{"compound": "indium arsenide", "space_group": "Pa3̄", "experiment": "InAs (F-43m): volume = 27.79 Å³/atom (diffraction)", "method": "PET-OMat-S+D3(BJ) (machine-learned potential)", "V/N [A^3/atom]": 26}
{"compound": "Ge₅Si₉", "space_group": "R3m", "system": "+0.75% uniaxial deformation along [0001]", "method": "GGA-PBE", "V/N [A^3/atom]": 22}